DFT results

crystal, symmetry, method, result, measured
CrMg2O6Ru, "R3, No. 146", r2SCAN+U, density 4.86 g cm⁻³; energy relative to competing phases 18 meV per atom, -
Be2Li10O7, "P-1, No. 2", DFT-PBE, density 2.11 g cm⁻³; energy relative to competing phases 45 meV per atom; E_coh 4.37 eV atom⁻¹, -
AgScTe2, P-421m, DFT-HSE06, calculated energy gap 1.0 eV, -
NaSr2RuO6, P21/c, DFT-PBE, volume 14 Å3/atom, -
Cd2Ni3O5, "R-3m, No. 166", r2SCAN+U, density 7.53 g cm⁻³; energy relative to competing phases 62 meV per atom, -
CsFeO2, "Ima2, No. 46", r2SCAN+U, maximum magnetic moment on an individual atom 3.67 Bohr magnetons; saturation magnetic polarisation Js 0.00 T; energy gain of the FM state over the most stable alternative spin configuration -348.4 meV per magnetic atom, "CsFeO2 (Pbca): ordered moment 3.9 μB (for Fe, neutron powder diffraction)"
Al2FeO6V, "R3, No. 146", DFT-r2SCAN, volume 9 Å3/atom, -
PdPtCu, R3m, DFT-r2SCAN, bulk modulus K 206 GPa, -
CCl2Ti2, "P-3m1, No. 164", r2SCAN+rVV10, shear modulus 40 GPa; Young's modulus of elasticity 100 GPa, -
CoFeO6Re, "P4_2nm, No. 102", "a learned potential, which relaxed it where DFT didn't", MLFF-relaxed volume 10.54 Å3/atom; E_form (relaxed and evaluated with an ML potential) -1.518 eV atom⁻¹; ML-predicted energy above hull at the ML-relaxed geometry 74 meV per atom, -
As4CrIr3K2, "C222, No. 21", DFT-r2SCAN, total magnetic moment per atom 0.0 μ_B/atom, -
Tl3VO4, Imm2, DFT-HSE06, calculated energy gap 3.1 eV, -
Zn3BeSe4, P-43m, DFT-HSE06, E_f -0.9 eV atom⁻¹, -
Pd2SeCl2, Imm2, r2SCAN+rVV10, E_f -0.5 eV atom⁻¹, -
fct CoPt, -, DFT-PBEsol, maximum magnetic moment on an individual atom 1.87 Bohr magnetons; saturation magnetic polarisation Js 1.00 T; Fermi-level spin polarization magnitude 61 %; energy gain of the FM state over the most stable alternative spin configuration 29 meV per magnetic atom, "ordered moment 1.7 μB (for Co, on a powder), net moment 1.2 μB/atom"
CuTiSnS4, Imma, DFT-r2SCAN, total magnetic moment per atom 0.0 μ_B/atom, -